{"formula": "PdPtGeSi", "sg": "Pm", "case": "(100) in-plane biaxial strain of -3%", "xc": "PBE", "atomic volume [A^3/atom]": 15.6}
{"formula": "WMoO6", "sg": "P4cc", "xc": "PBE", "remark": "doubtful: it includes the strain energy of another functional's geometry", "enthalpy of formation [eV atom⁻¹]": -2.03}
{"formula": "Cu4BiAs3S4", "sg": "Pm", "xc": "SevenNet-l3i5 (machine-learned potential)", "lowest zone-centre optic mode frequency (negative when imaginary) [cm^-1]": 27.91}
{"formula": "K2CdF2I2", "sg": "P4/mmm", "xc": "LDA", "computed Eg (direct) [eV]": 2.655}
{"formula": "ordered Sn0.2Si0.8C", "sg": "P3m1", "xc": "LDA", "atomic volume [A^3/atom]": 11.1}
{"formula": "GeAsSe", "case": "2D sheet, +1% in-plane uniaxial strain perpendicular to the shortest lattice vector", "xc": "PBE", "electron affinity χ [eV]": 3.91}
{"formula": "Cu2InAlO4", "sg": "P-3m1", "xc": "LDA+U", "lowest zone-centre optic mode frequency (negative when imaginary) [cm^-1]": 36.34}
{"formula": "CrN", "sg": "I4/mmm", "xc": "PBE", "maximum atom-resolved spin moment [μ_B]": 2.116, "lab value": "CrN (orthorhombic antiferromagnetic, Pnma): ordered moment = 2.36 μB (for Cr, neutron diffraction)"}
{"formula": "NbP (niobium monophosphide)", "sg": "F-43m", "xc": "PET-OMat-S (machine-learned potential)", "atomic volume [A^3/atom]": 21.8}
{"formula": "Mo3ReS5Se3", "sg": "P3m1", "case": "under uniaxial strain of +1.2% in the [11-20] direction", "xc": "optB88-vdW", "DOS within ~0.4 eV of EF [states/eV per atom]": 0.306}
{"formula": "VSSe", "sg": "P-6m2", "xc": "LDA", "net spin moment [μB/atom]": 0.16}
{"formula": "Mg3HgSe2Te2", "sg": "Pmmm", "xc": "PBEsol", "computed band gap [eV]": 0.00}